MgSc5Se6 [C2/m, monoclinic] by DFT (PBEsol) → formation energy -1.58 eV per atom
Sc3Ni3LiZn2Al3 [Imm2, orthorhombic] by PET-OMat-S (machine-learned potential) → shear modulus (Hill average) 46.03 GPa, Young's modulus (Hill average) 119.8 GPa, highest zone-centre vibration of the computed cell 434.7 cm⁻¹, energy of mixing from ScNiZnAl and ScNiLiAl in the F-43m structure -8.999 meV/atom, Poisson's ratio (Hill average) 0.301, longitudinal speed of sound in a polycrystal 5.726 km/s
La3SnSb2 [Immm, orthorhombic], (010) facet, d_slab = 9.7 Å by hybrid DFT (HSE06) (remark: doubtful: it includes the strain energy of another functional's geometry) → surface energy 0.55 J/m²
CaMgP2Se6 [R3, rhombohedral], two-dimensional structure, 2-layer slab by r2SCAN+rVV10 → hole mass (harmonic mean over directions) 0.865 m_e
CoNi [C2/m, monoclinic] by DFT (PBEsol) → density of states within about 0.2 eV of the Fermi level 1.068 states/eV per atom, mean Fermi velocity 2.779 10⁵ m/s, spin polarisation near the Fermi level -71.53 %, largest spin moment on one atom 1.641 μB [expt.: CoNi (alloy, Fm-3m): ordered moment 1.8 μB (for Co, neutron diffuse scattering)]
AgCu2Al4 [I4mm, tetragonal], manganese dopant on a copper site (next to 8 Al and 4 Cu), 1 out of 10 by r2SCAN+rVV10 → density of states within about 0.4 eV of the Fermi level 0.361 states/eV per atom, spin polarisation near the Fermi level -4.95 %, net spin moment of the cell 3.461 μB, largest spin moment on one atom 3.270 μB
CeCuGe [P63/mmc, hexagonal] by vdW-DF2 → density of states within about 0.4 eV of the Fermi level 2.288 states/eV per atom, spin polarisation near the Fermi level 63.54 %, largest spin moment on one atom 0.779 μB [expt.: ordered moment 1.11 μB (for Ce, 1.5 K, neutron powder diffraction)]
V2CrCo [P4/mmm] by BEEF-vdW → density of states within about 0.4 eV of the Fermi level 0.996 states/eV per atom, spin polarisation near the Fermi level 25.53 %, largest spin moment on one atom 0.921 μB
Y2MnNi4P3 [P-4m2, tetragonal] by DFT (PBEsol) → density of states within about 0.4 eV of the Fermi level 0.626 states/eV per atom, spin polarisation near the Fermi level 7.03 %, largest spin moment on one atom 2.870 μB
SrAg2SnS3Se [P1, triclinic], neutral silver-site vacancy (site 2 of 2), 32-atom supercell, elemental reference states by r2SCAN+D3(BJ)-ATM → formation energy 0.31 eV
LaYNiCu [Amm2, orthorhombic], (010) facet, d_slab = 3.8 Å by hybrid DFT (HSE06) (remark: doubtful) → work function 2.61 eV
Rb2Cd2OSe2 [C2/m], (010) surface, 6.4 Å film by hybrid DFT (HSE06) → calculated band gap 2.40 eV
Ir2Rh [Immm, orthorhombic], iron dopant on a rhodium site, 1 out of 9 by DFT (r2SCAN) → lattice constant a 2.708 Å, lattice constant b 3.824 Å, lattice constant c 8.098 Å, mean distance from the doped site to its 12 nearest neighbours 2.685 Å, change in volume per atom -0.307 %
ZrNi2Si2 [I4/mmm, tetragonal], vanadium dopant on a silicon site, 1 out of 10 by OFR2 → density of states within about 0.4 eV of the Fermi level 0.648 states/eV per atom
BaCaIrGa [R3m, rhombohedral], (11-20) facet, d_slab = 8.6 Å by r2SCAN+D3(BJ)-ATM+SOC (remark: doubtful: it includes the strain energy of another functional's geometry) → surface energy 0.74 J/m²
Hg2InSe [C2/m, monoclinic] by PET-MAD-S 1.6+D3(BJ) (machine-learned potential) → shear modulus (Hill average) 6.81 GPa, Young's modulus (Hill average) 18.48 GPa, Poisson's ratio (Hill average) 0.357, longitudinal speed of sound in a polycrystal 1.855 km/s, transverse speed of sound in a polycrystal 0.874 km/s, elastic Debye temperature 96.76 K
RbHgBiBr6 [P312, trigonal] by MACE-MPA-0+D3(BJ) (machine-learned potential) → lowest optical phonon at the zone centre (negative if imaginary) 14.45 cm⁻¹
Y3Ni8Ag [R3m, rhombohedral], strontium dopant on an yttrium site (next to 12 Ni and 4 Y), 1 out of 9 by r2SCAN+SOC → density of states within about 0.4 eV of the Fermi level 0.803 states/eV per atom
KNa2P [Fm-3m], (110) surface, 12.7 Å film by SCAN+rVV10 → ionization potential 3.16 eV
CaCdV2O7 [C2, monoclinic] by r2SCAN+D3(BJ) → highest zone-centre vibration of the computed cell 935.8 cm⁻¹, energy of mixing from Ca2V2O7 and Cd2V2O7 in the C2/m structure 2.097 meV/atom
Mg2Pt6B [Fm-3m, cubic], cadmium dopant on a magnesium site, 1 out of 8 by r2SCAN+SOC → density of states within about 0.4 eV of the Fermi level 0.470 states/eV per atom
KGaH [C2/m, monoclinic], barium dopant on a potassium site, 1 out of 24 by DFT (PBEsol) → calculated gap between filled and empty levels 0.000 eV
ordered Hf0.5Ti0.5Ag [P4mm, tetragonal], (110) facet, d_slab = 4.7 Å by DFT (r2SCAN) → surface energy 1.65 J/m²
Hf2CrMn3 [R-3m, rhombohedral], neutral chromium-site vacancy, 24-atom host supercell by PBEsol+DMFT → largest lasting moment of a d shell in the paramagnet 0.803 μB, largest instantaneous moment of a d shell 2.206 μB